Simulation summary

When zinc-blende BP is calculated with GFN1-xTB (tight binding), the calculated direct band gap is 3.184 eV. Measurements on BP (F-43m) find a smallest direct gap of 4.25 eV (film, photo- and electroreflectance).
We ran DFT-r2SCAN on ordered CdSn0.5Si0.5P2 [#82] (+2.4% biaxial strain in the (110) plane, other dimensions held) (remark: doubtful) and found that its static dielectric constant κ is 13.8.
We ran DFT-PBEsol on ordered Cs0.5K0.5MgSb [#99] and found that its harmonic mean of the directional hole effective masses is 0.470 m0, its G_H is 11.99 GPa, its modulus of elasticity (Hill average) is 29.85 GPa, its elastic modulus C11 is 50.50 GPa and its elastic modulus C12 is 6.95 GPa.
We ran MACE-MPA-0 (machine-learned potential) on SnGe3Si6 [R3m] and found that its G_H is 38.23 GPa, its modulus of elasticity (Hill average) is 97.86 GPa, its elastic modulus C11 is 128.2 GPa, its elastic modulus C12 is 45.73 GPa, its elastic modulus C13 is 42.35 GPa and its elastic modulus C33 is 150.1 GPa.
We ran TM on Ta3Co3Rh2 [#38] and found that its V/N is 13.8 Å^3/atom.
We ran DFT-PBEsol on CuSc2O [R3m] (-3% biaxial strain in the (0001) plane) and found that its electronic density of states near the Fermi level (within about 0.2 eV) is 0.884 states/eV per atom, its mean Fermi velocity ⟨v_F⟩ is 2.241 10⁵ m/s, its energy relative to the unstrained structure is 17.06 meV atom⁻¹ and its average in-plane stress (σ_xx + σ_yy)/2 (tensile > 0) is -6.562 GPa.
We ran DFT-HSE06 on Ti2Ni [#139] (+2.4% biaxial strain in the (001) plane, other dimensions held) and found that its calculated bandgap energy is 0.00 eV.
We ran GW (G₀W₀@r²SCAN) on ordered Mg0.4Zn0.6S0.8Te0.2 [#160] (-1.5% biaxial strain in the (0001) plane) and found that its calculated direct band gap is 1.590 eV.